compound	space group	system	theory	remark	result	lab value
NbFe4Au	F-43m, no. 216	-	MACE-MPA-0 (machine-learned potential)	-	lowest optical phonon at the zone centre (negative if imaginary) 104.4 cm⁻¹	-
SnPbGe2Si8	P1	-1.2% biaxial strain in the (010) plane	r2SCAN	without LO-TO splitting	top optical phonon 514 cm-1	-
GaSb2O4Br	P4/mmm	on the lattice of InSb2O4Br	HSE06	-	mean distance to the nearest neighbour 2.321 Å; mean distance from the Ga site to its 8 nearest neighbours 2.239 Å	-
orthorhombic SnS	Pnma, no. 62	(001) plane strained biaxially by -0.75%	r2SCAN	-	volume 25.4 Å³/atom	unstrained SnS (Pnma): volume = 24.19 Å³/atom (diffraction)
Mg4STe3	Cm	+1% biaxial strain in the (001) plane	PBEsol	-	lowest optical phonon at the zone centre (negative if imaginary) 40.98 cm⁻¹; mean electronic relative permittivity 5.402; long-wavelength refractive index (mean over directions) 2.324	-
La2RuLi3	R-3m, no. 166	-	r2SCAN	-	energy of formation 0.00 eV/atom	-
NaMgRhH6	F-43m, no. 216	-	r2SCAN+SOC	-	volume 8.7 Å³/atom	-
Y2Co2Cu	Immm, no. 71	-	HSE06	doubtful: the cell isn't fully relaxed	calculated band gap 0.00 eV	-